Within Stillinger-Weber (force field), CdHgZn2Te4 in P3m1 is found to have an elastic stiffness constant C44 of 15.58 GPa, a νH of 0.326, a polycrystalline longitudinal sound velocity of 3.395 km s⁻¹, a polycrystalline transverse sound velocity of 1.724 km s⁻¹ and a Debye temperature from elastic constants of 183.2 K.
Ag3AlB8 in P6/mmm (on the lattice of Mg3AlB8) was studied in r2SCAN+rVV10, where its density of electronic states g(E) within roughly 0.4 eV on either side of the Fermi level equals 0.221 states/eV per atom.
Within GGA-PBEsol, LaAu5 in F-43m is found to have a ħω_p (directional average) of 3.599 eV, a mean ρ0 × λ over crystal directions of 19.35 10⁻¹⁶ Ω m², a νH of 0.397, a polycrystalline longitudinal sound velocity of 3.321 km s⁻¹, a polycrystalline transverse sound velocity of 1.375 km s⁻¹ and a Debye temperature from elastic constants of 171.4 K.
B3AlN2As2 in Cm was studied in r²SCAN, where its lowest optical phonon frequency at Γ (imaginary shown as negative) equals -313.2 cm^-1.
Within HSE, Y3PdLiAg in I4/mmm is found to have a cell volume per atom of 23.5 Å³/atom.
Within GGA-PBEsol, HfNb5N6 in P-6m2 is found to have a lowest optical phonon frequency at Γ (imaginary shown as negative) of 78.58 cm^-1, a phonon-limited in-plane resistivity ρab at room temperature of 20.30 μΩ cm, a phonon-limited electrical resistivity ρc at room temperature of 34.47 μΩ cm, an EPC constant λ of 0.251 and an electron mean free path λ (300 K) of 10.95 nm.
C40 tungsten disilicide (uniaxially strained by +1.6% along [11-20], zero transverse strain) was studied in N12, where its lowest optical phonon frequency at Γ (imaginary shown as negative) equals 133.9 cm^-1.
Within rVV10, Ni2CrS4 in I-42m is found to have a density of electronic states g(E) within roughly 0.4 eV on either side of the Fermi level of 0.815 states/eV per atom and a highest zone-center phonon frequency of the computed cell of 467.5 cm^-1.
BaSrTe2 in R-3m (-1.5% uniaxial strain along [11-20]) was studied in SG4, where its strain energy equals 1.061 meV atom⁻¹ and its axial stress under uniaxial loading (tensile positive) equals -0.572 GPa.
TaMo7 in P4/mmm was studied in EAM (force field) (remark: without LO-TO splitting), where its top zone-centre optical mode equals 278 cm^-1.
Within rVV10, BiSb3S6 in Cm (under 1.5 GPa) (remark: doubtful) is found to have a longest Bi bond length in the first coordination shell of 2.922 Å.
Sc4TiO4 in I4/m was studied in LDA (remark: doubtful: it includes the strain energy of another functional's geometry), where its enthalpy of formation equals -2.94 eV per atom.
Within AM05, CdZnIn4O8 in R3m ((0001)-plane biaxial strain: +1.6%, cell clamped out of plane) is found to have a calculated Eg of 0.40 eV.
CaPd2Ga3 in P6/mmm was studied in PET-MAD-S 1.6 (machine-learned potential), where its elastic stiffness constant C44 equals 46.33 GPa, its νH equals 0.286, its polycrystalline longitudinal sound velocity equals 4.546 km s⁻¹, its polycrystalline transverse sound velocity equals 2.489 km s⁻¹ and its Debye temperature from elastic constants equals 316.4 K.
Experimentally, CaCo2Si2 (I4/mmm) has a = 3.916, c = 9.918 Å (X-ray diffraction). Within r²SCAN, CaCo2Si2 in I4/mmm is found to have a unit-cell parameter a of 3.866 Å, a lattice constant c of 9.881 Å, a volumetric mass density of 4.816 g/cm³, a mean nearest-neighbour (NN) spacing of 2.406 Å, a smallest first-neighbour distance of silicon of 2.249 Å and a longest Si bond length in the first coordination shell of 2.249 Å.
Within r2SCAN+rVV10, Pb2SnBr6 in R-3m (remark: without LO-TO splitting) is found to have a top zone-centre optical mode of 160 cm^-1.
Within r2SCAN+D3(BJ)-ATM, BAl2N3 in Imm2 is found to have a static relative permittivity of 11.1.
Al5P2As3 in R3m was studied in optB88-vdW, where its calculated direct gap Eg,dir equals 2.219 eV.
Within PET-OMat-S (machine-learned potential), MnCo2Al3 in P4/mmm is found to have a G_VRH of 89.31 GPa, an E_VRH of 225.4 GPa, an elastic stiffness constant C11 of 279.4 GPa, an elastic stiffness constant C12 of 101.7 GPa, an elastic stiffness constant C13 of 130.4 GPa and an elastic stiffness constant C33 of 170.3 GPa.
Within HISS, MoNb2CN2 in I4/mmm is found to have a calculated Eg of 0.00 eV.
Within AM05, Ti6Nb2CN in Fm-3m (remark: doubtful: it includes the strain energy of another functional's geometry) is found to have an enthalpy of formation of -0.53 eV per atom.
Experimentally, unstrained BN (cubic, F-43m) has an electron mobility of 200 cm²/(V s) (300 K) and a hole mobility of 500 cm²/(V s) (300 K). zincblende boron nitride (+1.6% (110) biaxial strain) was studied in PBEsol on HSE06 bands+SOC, where its electron mobility averaged over all directions at room temperature equals 975.8 cm² V⁻¹ s⁻¹, its average electron mobility in the strained plane at room temperature equals 992.8 cm² V⁻¹ s⁻¹, its μn (300 K, normal to strain plane) equals 941.9 cm² V⁻¹ s⁻¹, its hole mobility μh at room temperature (averaged over directions) equals 397.5 cm² V⁻¹ s⁻¹, its mean mobility of holes parallel to the strained plane at room temperature equals 265.4 cm² V⁻¹ s⁻¹ and its out-of-plane hole mobility at room temperature (normal to the strain plane) equals 661.5 cm² V⁻¹ s⁻¹.
Within r²SCAN, Cs3BS2O in Pm (remark: doubtful) is found to have an orientationally averaged effective hole mass (harmonic average) of 5.010 mₑ.
Within HSE, BeZn4S2Se3 in R3m is found to have a calculated direct gap Eg,dir of 2.751 eV.
Within GGA-PBEsol, Be2Zn4S2TeSe3 in C2 is found to have a B0 of 70 GPa.
Within optB86b-vdW, La2RuCuZn4 in Amm2 (remark: doubtful: it includes the strain energy of another functional's geometry) is found to have an enthalpy of formation of -0.30 eV per atom.
HfFe4Pd in F-43m (+6.75% [110]/[001] shear strain) was studied in r²SCAN (remark: without LO-TO splitting), where its top zone-centre optical mode equals 381 cm^-1.
Within optB86b-vdW, K2PbSb2 in Ibam (remark: doubtful: it includes the strain energy of another functional's geometry) is found to have an enthalpy of formation of -0.23 eV per atom.
Within r²SCAN, Ag2ZnGeS4 in Pc (on the lattice of Ag2ZnSiS4) is found to have a static relative permittivity of 8.7.
Fr2AsOCl4F in I4mm (-2.4% uniaxial strain along [001], other dimensions held) was studied in HSEsol, where its calculated direct gap Eg,dir equals 3.423 eV.
Cd4TaNbN6 in C2 was studied in LDA (remark: doubtful), where its orientationally averaged effective hole mass (harmonic average) equals 1.366 mₑ.
InAlGe2 in P4/mmm was studied in HSE, where its density of electronic states g(E) within roughly 0.2 eV on either side of the Fermi level equals 0.355 states/eV per atom and its average Fermi velocity equals 11.53 10⁵ m/s.